Simulation summary

α2-Ti3Ga, +1.5% uniaxial strain along [11-20] by DFT-r2SCAN → E(ε) − E(0) 1.254 meV/atom, σ_uniaxial (tensile > 0) 1.854 GPa
Pb2TiRuO6 (space group I4/m) by SevenNet-0 (machine-learned potential) → heat of formation -1.65 eV atom⁻¹
Ge3Sn (space group P-4m2, no. 115), -1% biaxial strain in the (100) plane by MACE-MPA-0 (machine-learned potential) → E(ε) − E(0) 1.689 meV/atom, avg. in-plane stress (+ = tension) -1.052 GPa
CrMoN2 (space group P-3m1, no. 164) by DFT-PBE → mean density of states in a window of roughly ±0.2 eV centred on E_F 0.664 states/eV per atom, Fermi velocity averaged over the Fermi surface 4.435 10⁵ m/s
Pb2MgMoO6 (space group I4/m, no. 87), -2% biaxial strain in the (001) plane by DFT-PBE → hole conductivity effective mass (directional harmonic mean) 0.478 m₀, E(ε) − E(0) 6.150 meV/atom, avg. in-plane stress (+ = tension) -3.690 GPa
4H-silicon carbide (space group P63mc, no. 186), +2.4% biaxial strain in the (0001) plane, other dimensions held by DFT-PBE (remark: without LO-TO splitting) → highest optical phonon frequency at Γ 867 cm⁻¹; vs experiment: unstrained SiC (3-layer polytype, F-43m): highest zone-centre phonon 795 cm⁻¹ (Raman)
TiNbAl2 (space group Pmmm, no. 47) by DFT-PBEsol → V/N 16.0 Å^3/atom
NaLiNb2O6 (space group R3, no. 146) by optB88-vdW → computed smallest direct gap 3.120 eV
half-Heusler NbCoSb, +0.8% biaxial strain in the (001) plane by DFT-r2SCAN → lowest ω_opt(Γ) (< 0 if imaginary) 186.0 cm⁻¹
C40 vanadium disilicide by PET-OMat-S (machine-learned potential) → Hill-averaged shear modulus G_H 134.4 GPa, E_VRH 319.9 GPa, elastic stiffness coefficient c11 345.9 GPa, elastic stiffness coefficient c12 56.38 GPa, elastic stiffness coefficient c13 87.30 GPa, elastic stiffness coefficient c33 406.3 GPa; vs experiment: shear modulus 142 GPa, Young's modulus 331 GPa, C11 357.8 GPa (experimental value quoted from Chu et al. 1996), C12 50.6 GPa (experimental value quoted from Chu et al. 1996), C13 68.1 GPa (experimental value quoted from Chu et al. 1996), C33 422.3 GPa (experimental value quoted from Chu et al. 1996)
rutile NiF2 (space group P42/mnm) by LDA+U → computed energy band gap 3.60 eV; vs experiment: band gap 9.0 eV
Al3As2Sb (space group P3m1) by DFT-PBEsol → elastic stiffness coefficient c13 32.81 GPa, elastic stiffness coefficient c33 134.1 GPa, elastic stiffness coefficient c44 26.86 GPa
SiGe2C (space group P-4m2, no. 115), +0.5% uniaxial strain along [100] by DFT-PBE → V/N 17.0 Å^3/atom
Ti4Mo2CN (space group P-3m1, no. 164), at 8 GPa by DFT-r2SCAN → V/N 12.8 Å^3/atom
ScNbNi2 (space group Pm) by PET-OMat-S (machine-learned potential) → lowest ω_opt(Γ) (< 0 if imaginary) 144.6 cm⁻¹
PdHgPb4 (space group I422, no. 97), +2% uniaxial strain along [001], other dimensions held by AM05 → mean density of states in a window of roughly ±0.2 eV centred on E_F 0.407 states/eV per atom, E(ε) − E(0) 2.647 meV/atom, σ_uniaxial (tensile > 0) 1.661 GPa
SnGeGaSb3Te8 (space group Pm, no. 6) by PBE+D3(BJ) → length of lattice vector a 7.252 Å, lattice parameter b 4.161 Å, unit cell dimension c 13.64 Å, crystal density 6.753 g/cm³, average nearest-neighbour interatomic distance 2.920 Å, interaxial angle β in the conventional cell 100.1 deg
Pb7Ge3Sn4 (space group R3m, no. 160), at 1.5 GPa by DFT (LDA) → mean density of states in a window of roughly ±0.4 eV centred on E_F 0.150 states/eV per atom
TaVN2 (space group P-6, no. 174) by PET-OMat-S (machine-learned potential) → bulk modulus B 289 GPa
yttrium orthoaluminate (YAlO3) (space group R-3c, no. 167), at 2.5 GPa by DFT-PBEsol → crystal density 5.483 g/cm³, average nearest-neighbour interatomic distance 1.948 Å, average nearest-neighbor distance at the 6-coordinate Y site 2.417 Å; vs experiment: YAlO3 (Pnma) at ambient pressure: density 5.37 g/cm³ (298 K, Ce-activated)
Pb3FeN3 (space group P63/m, no. 176) by DFT-PBEsol → V/N 18.3 Å^3/atom
GaAlAs2 (space group P-3m1, no. 164) by GFN1-xTB (tight binding) (remark: doubtful: it relaxed to a cell whose proportions differ from the given one's by over 8%) → V/N 18.3 Å^3/atom
Os4CdB4Pb (space group Cmmm) by DFT-PBEsol (remark: doubtful: it includes the strain energy of another functional's geometry) → heat of formation 0.29 eV atom⁻¹
NiIn4 (space group I4/mmm) by DFT-r2SCAN → heat of formation 0.00 eV atom⁻¹